SnSiO4 [P21], +1.5% uniaxial strain along [001]; MACE-MPA-0 (machine-learned potential); volume 18.9 Å³ per atom
MgCu$_4$Sn [#216], uniaxially strained by -1% along [110]; PBEsol; volume 14.0 Å³ per atom
spherocobaltite (CoCO$_3$), uniaxially strained by +3% along [0001]; CHGNet 0.3.0 (machine-learned potential); volume 9.9 Å³ per atom [observed: unstrained CoCO3 (R-3c): volume 9.39 Å³/atom (diffraction)]
RuZrN$_2$ [#187]; PBE; volume 11.2 Å³ per atom
scrutinyite-type SnO$_2$; PBE; volume 12.3 Å³ per atom [observed: SnO2 (P42/mnm): volume 11.92 Å³/atom (diffraction)]
In2GaAs2Sb [Imm2]; r2SCAN; volume 28.5 Å³ per atom
GaAlN2 [I41/amd], at 9 GPa; PET-OMat-S (machine-learned potential); volume 8.8 Å³ per atom
NaCl-type LiI; PBE; volume 27.3 Å³ per atom [observed: volume 27.00 Å³/atom (diffraction)]
face-centered cubic Ta; r2SCAN; volume 18.7 Å³ per atom [observed: Ta (P-421m): volume 18.41 Å³/atom (diffraction)]
MgCdSe$_2$ [#122]; LDA; volume 26.2 Å³ per atom
VWCN [#25]; PET-MAD-S 1.6 (machine-learned potential); volume 9.6 Å³ per atom
HfTi$_2$WO$_8$ [#44]; MACE-MPA-0 (machine-learned potential); volume 11.7 Å³ per atom